Simulation summary

formula & symmetry & system & measured & method & remark & result \\
\hline
Pb$_{4}$PtRh & Cmme & +2% [100] uniaxial strain, lateral dimensions fixed & - & PBE & - & avg. NN distance r$_{NN}$ 2.971 angstrom; minimum distance from Pt to its nearest neighbors 3.005 angstrom; maximum distance from Pt to its first-shell neighbors 3.064 angstrom \\
ClI$_{2}$K$_{3}$ & P$\bar{3}$m1 & +1.2% biaxial strain parallel to (11$\bar{2}$0) & - & r2SCAN & - & calculated band gap 4.4 eV \\
AgIn & P$\bar{6}$m2 & - & - & PBE & - & volume per atom 21 Å³/atom \\
In$_{2}$N$_{4}$ScY & Fmmm & - & - & GLLB-SC & - & harmonic mean of the directional hole effective masses 0.601 mₑ \\
L12 Cu$_{3}$Pd & Pm$\bar{3}$m & - & - & LDA (VWN) & - & density of states within about 0.2 eV of the Fermi energy 0.378 states/eV per atom; mean Fermi speed 6.232 10⁵ m/s \\
InLaN$_{2}$ & P4/mmm & at 12 GPa & - & r2SCAN & doubtful & mean Fermi speed 3.145 10⁵ m/s \\
O$_{8}$PbTi$_{3}$ & Cmmm & - & - & MACE-MPA-0 (machine-learned potential) & - & volume per atom 12 Å³/atom \\
Al$_{4}$CoPt & I422 & - & - & MACE-MPA-0 (machine-learned potential) & - & enthalpy of formation -0.6 eV/atom \\
Na$_{2}$O$_{3}$Zn$_{2}$ & P4$_{3}$2$_{1}$2 & +1% biaxial strain parallel to (100) & - & LDA & - & harmonic mean of the directional hole effective masses 0.828 mₑ \\
NbO$_{6}$Pb$_{2}$Sc & Amm2 & -2% biaxial strain parallel to (001) & - & PBEsol & doubtful & minimum distance from Pb to its nearest neighbors 2.408 angstrom \\
SrTe$_{6}$Zr & - & 2D form, isotropic in-plane strain of +2.4% & - & PBEsol & - & avg. NN distance r$_{NN}$ 3.094 angstrom; thickness between the outermost atoms 9.015 angstrom; minimum distance from Zr to its nearest neighbors 2.933 angstrom; maximum distance from Zr to its first-shell neighbors 3.239 angstrom \\
GeSe$_{4}$Sn & P$\bar{3}$m1 & +1% biaxial strain parallel to (0001) & - & PBE+D3(BJ) & - & density of states within about 0.2 eV of the Fermi energy 0.185 states/eV per atom; strain-induced change in total energy 1.588 meV per atom; mean in-plane stress (negative in compression) 1.037 GPa \\
BaOSZn & Cmcm & - & volume = 19.47 Å³/atom (240 K, diffraction) & MACE-MPA-0 (machine-learned potential) & - & volume per atom 20 Å³/atom \\
Cu2Sc2S3Se & C2 & - & - & PBEsol & - & volume per atom 21 Å³/atom \\
PtRhCo2 & P2/m & - & - & PBEsol & - & magnetic moment 1.2 μB per atom \\
HgGe2Br6 & P-3m1 & - & - & LDA & doubtful & harmonic mean of the directional hole effective masses 1.361 mₑ \\
Al4PN2Sb & P3m1 & - & - & SevenNet-0 (machine-learned potential) & - & B$_{0}$ 76 GPa \\
Cr$_{3}$MoO$_{12}$ & P4 & - & - & PET-MAD-S 1.6 (machine-learned potential) & doubtful: it relaxed to a cell whose proportions differ from the given one's by over 8% & volume per atom 13 Å³/atom \\
LuYAg6 & R-3m & - & - & r2SCAN & doubtful: it includes the strain energy of another functional's geometry & enthalpy of formation -0.2 eV/atom \\
ZrO2 & P42/nmc & +2.4% uniaxial strain along [001] & - & RPBE & - & strain-induced change in total energy 3.943 meV per atom; uniaxial stress σ (positive in tension) 4.261 GPa \\
BaHfO$_{6}$SnZr & I$\bar{4}$ & - & - & HSE06 & - & calculated lowest direct bandgap 3.699 eV \\
AlCo$_{4}$Fe$_{2}$In & R$\bar{3}$m & +3.6% biaxial strain parallel to (0001) & - & PBEsol & - & unit cell dimension a 4.205 angstrom; cell parameter along the c axis 19.66 angstrom; crystallographic density D$_{x}$ 8.095 g/cm^3; avg. NN distance r$_{NN}$ 2.384 angstrom; minimum distance from Co to its nearest neighbors 2.343 angstrom; maximum distance from Co to its first-shell neighbors 3.013 angstrom \\
α-H$_{2}$Mg & - & - & - & GW (G₀W₀@PBE) & - & calculated band gap 5.7 eV \\
LuO$_{4}$Ta & Cmmm & - & - & SCAN & doubtful & harmonic mean of the directional hole effective masses 1.451 mₑ \\
Co$_{3}$Ru & Pm$\bar{3}$m & - & - & MACE-MPA-0 (machine-learned potential) & without LO-TO splitting & highest phonon wavenumber at q = 0 (without LO–TO splitting) 185 cm-1 \\
S$_{2}$Se$_{2}$SnTi & P$\bar{6}$m2 & at 6 GPa & - & PBE+D3(BJ) & - & unit cell dimension a 3.451 angstrom; cell parameter along the c axis 11.21 angstrom; crystallographic density D$_{x}$ 5.585 g/cm^3; avg. NN distance r$_{NN}$ 2.554 angstrom; average nearest-neighbor distance at the 6-coordinate Ti site 2.536 angstrom \\
Ga$_{2}$In$_{2}$SSe$_{3}$ & P3m1 & -1.5% biaxial strain parallel to (0001) & - & optB88-vdW & - & calculated lowest direct bandgap 0.647 eV \\
HgS$_{2}$Zn & P3m1 & +1.5% [11$\bar{2}$0] uniaxial strain & - & PBE+D3 & - & calculated lowest direct bandgap 0.431 eV \\
GaInS$_{2}$ & - & 2D form, isotropic in-plane strain of -0.5% & - & HSE06 & - & calculated band gap 3.2 eV \\
Ca$_{2}$InO$_{6}$V & P4/mmm & - & - & PBEsol & - & volume per atom 12 Å³/atom \\
SSeW & - & 2D form & - & PBEsol & - & ionisation energy 5.4 eV \\
C$_{2}$CuInO$_{6}$ & R$\bar{3}$ & at 4.5 GPa & - & PBEsol & - & volume per atom 10 Å³/atom \\